{"compound": "KSrCeSbO6", "space_group": "R3", "method": "HSE06", "computed VBM–CBM gap [eV]": 4.00}
{"compound": "cubic AlH3", "space_group": "Pm-3m", "experimental value": "AlH3 (R-3c): optical gap 3.72 eV (powder, UV-vis diffuse reflectance absorption edge)", "method": "HSE06", "computed VBM–CBM gap [eV]": 1.85}
{"compound": "tetragonal AgI", "space_group": "P4/nmm", "experimental value": "AgI (phase not stated): band gap 2.8 eV (direct)", "method": "G0W0 with spin-orbit coupling", "computed VBM–CBM gap [eV]": 2.52}
{"compound": "calcite-type ScBO3", "method": "DD-r²SCANH", "computed VBM–CBM gap [eV]": 7.77}
{"compound": "triclinic Na2SbAsSe4", "space_group": "P-1", "method": "HSE06", "computed VBM–CBM gap [eV]": 1.39}
{"compound": "Ba2In3Ga5", "space_group": "P-4m2", "method": "r²SCAN", "computed VBM–CBM gap [eV]": 0.00}
{"compound": "cubic PtSnSe", "space_group": "P2_13", "method": "HSE06", "computed VBM–CBM gap [eV]": 0.77}
{"compound": "Ag2InRhF8", "space_group": "P2", "method": "HSE06", "computed VBM–CBM gap [eV]": 3.42}